DFT (r2SCAN) run on rhenium aluminum boride Re2AlB2 (Cmmm, No. 65), (110) facet, t_film = 11.7 Å finished: surface energy = 2.98 J/m²
r2SCAN+rVV10 run on γ-GaSe (R3m, No. 160), atomically thin sheet, number of layers: 3 (remark: doubtful) finished: electron affinity = 3.88 eV [experiment: GaSe (phase not stated): electron affinity 3.35 eV]
DFT (LDA) run on GaAl2BAs4 (Cm) finished: calculated widest gap near the Fermi level = 0.281 eV, calculated gap between filled and empty levels = 0.281 eV
PBE+D3(BJ) run on MoTe2 (P21/m), sheet, 2 layers finished: cleavage energy = 0.61 J/m²
DFT (PBEsol) run on ordered CoGe0.25Si0.75 (R3, No. 146), point defect Pt_Co (next to 6 Co, 1 Ge and 6 Si), x_Pt = 12.5% finished: lattice constant a = 6.316 Å, lattice constant c = 7.843 Å, mean distance from the doped site to its 13 nearest neighbours = 2.617 Å, change in volume per atom = 3.972 %
PET-OMat-S (machine-learned potential) run on Ta3Ge2Si4 (C222, No. 21) finished: volume = 15.3 Å³ per atom
rev-vdW-DF2 run on RuCoGeSi (P4mm, No. 99), (110) facet, t_film = 8.8 Å finished: density of states within about 0.2 eV of the Fermi level = 0.889 states/eV per atom
PET-OMat-S (machine-learned potential) run on Fe-Co-Ni compound FeCoNi (P3m1, No. 156), point defect Zn_Fe, on 1 of 9 sublattice sites finished: substitution energy = -0.08 eV
DFT (r2SCAN) run on ordered In0.25Ga0.25Al0.5P (R3m, No. 160), point defect Pb_Al (site 1 of 2), on 1 of 8 sublattice sites finished: substitution energy = 2.70 eV
hybrid DFT (HSE06) run on GeC (P63/mmc), sheet, 5 layers finished: electron affinity = 4.14 eV
DFT (PBEsol) run on ordered Zr0.75Ti0.25PtSi (Pm, No. 6), point defect Ti_Zr^× (next to 6 Pt, 5 Si, 2 Ti and 2 Zr), 24-atom supercell, elemental reference states finished: defect formation energy = 0.55 eV
DFT (PBE) run on KCaCO3F (P-6m2) finished: lattice constant a = 5.153 Å, lattice constant c = 4.494 Å, density = 2.542 g/cm³, mean distance to the nearest neighbour = 1.782 Å, shortest distance between two atoms = 1.293 Å [experiment: a = 5.097, c = 4.455 Å (293 K, diffraction)]
PBEsol+D3(BJ) run on bismuth antimonide BiSb (R3m, No. 160), (11-20) facet, t_film = 4.5 Å finished: work function = 4.15 eV
PET-OMAD-S (machine-learned potential) run on hafnium oxide HfO2 (P42/nmc, No. 137), (100) facet, t_film = 10.7 Å finished: surface energy = 1.21 J/m²
DFT (PBEsol) run on ordered Zn0.5Hg0.5Te (P-4m2, No. 115) finished: density = 6.996 g/cm³, mean distance to the nearest neighbour = 2.681 Å, mean distance from Hg to its 4 nearest neighbours = 2.800 Å, mean distance from Zn to its 4 nearest neighbours = 2.641 Å
DFT (r2SCAN) run on S-phase Al2CuMg, (001) facet, t_film = 7.1 Å (remark: doubtful: it includes the strain energy of another functional's geometry) finished: surface energy = 1.58 J/m²
HSE06@PBE run on ordered Mg0.5Zn0.5O (R-3m, No. 166), (11-20) facet, t_film = 7.5 Å finished: calculated band gap = 2.62 eV [experiment: Mg0.5Zn0.5O (alloy): band gap 4.5 eV (film)]
DFT (PBEsol) run on rock-salt YSb (Fm-3m), neutral Y vacancy, 32-atom cell, Y-rich finished: defect formation energy = 4.81 eV
PBE0@PBE run on ordered Hf0.5Zr0.5S2 (C2/m, No. 12) finished: calculated smallest direct gap = 2.327 eV
DFT (r2SCAN) run on potassium chloride KCl, (110)-oriented slab, thickness ≈ 9 Å, Rb substituted for the outermost K finished: electron affinity = 0.75 eV
DFT (PBEsol) run on InBi (P4/nmm), (100) surface, 7.3 Å film finished: surface energy = 0.47 J/m²
revPBE run on WSiGe (Pmmn), (010) surface, 12.1 Å film finished: calculated band gap = 0.00 eV
DFT (PBEsol) run on FeCrSi2 (P21), (001) surface, 4.5 Å film finished: density of states within about 0.2 eV of the Fermi level = 1.015 states/eV per atom, spin polarisation near the Fermi level = 11.96 %, largest spin moment on one atom = 1.423 μB
DFT (r2SCAN) run on strontium ruthenium iron oxide Sr2RuFeO6 (Fm-3m, No. 225), point defect Ga_Fe, on 1 of 4 sublattice sites (remark: not the ground state; doubtful: the cell isn't fully relaxed) finished: density of states within about 0.4 eV of the Fermi level = 0.142 states/eV per atom, spin polarisation near the Fermi level = 15.44 %, net spin moment of the cell = 25.95 μB, largest spin moment on one atom = 3.834 μB
optB88-vdW run on GeSb2Te4 (R3m), sheet, 2 layers (remark: doubtful) finished: work function = 5.43 eV
MACE-MPA-0 (machine-learned potential) run on ordered LiGa0.5Al0.5O2 (C2/m, No. 12), (010) facet, t_film = 5.7 Å finished: surface energy = 1.54 J/m²
DFT (LDA) run on tantalum niobium nitride Ta2NbN3 (Ima2, No. 46), (010) facet, t_film = 4.5 Å finished: mean distance to the nearest neighbour = 1.991 Å, distance between the film's outermost nuclei = 3.348 Å, shortest distance between two atoms = 1.972 Å
DFT (PBE) run on cobalt nickel boride CoNiB2 (Amm2, No. 38) (remark: doubtful: the average over energy may be far from the value at the Fermi level itself, and can even change the other way) finished: density of states within about 0.4 eV of the Fermi level = 0.472 states/eV per atom
DFT (PBEsol) run on GaSb3Se2Te4, atomically thin sheet finished: lattice constant a = 4.096 Å, lattice constant b = 7.132 Å, mean distance to the nearest neighbour = 2.834 Å, height between the outermost atoms = 6.858 Å, mean distance from Ga to its 6 nearest neighbours = 2.783 Å
DFT (LDA) run on MoSeTe (R3m), sheet, 1 layer finished: calculated band gap = 1.37 eV
DFT (PBE) run on Ru-Cu-Al compound RuCuAl4 (R-3m, No. 166) finished: lattice constant a = 4.116 Å, lattice constant c = 20.43 Å
DFT (PBE) run on nickel silicide NiSi, (100)-oriented slab, with a thickness of about 10 Å finished: lattice constant a = 3.387 Å, lattice constant b = 5.607 Å, mean distance to the nearest neighbour = 2.285 Å, height between the outermost atoms = 9.357 Å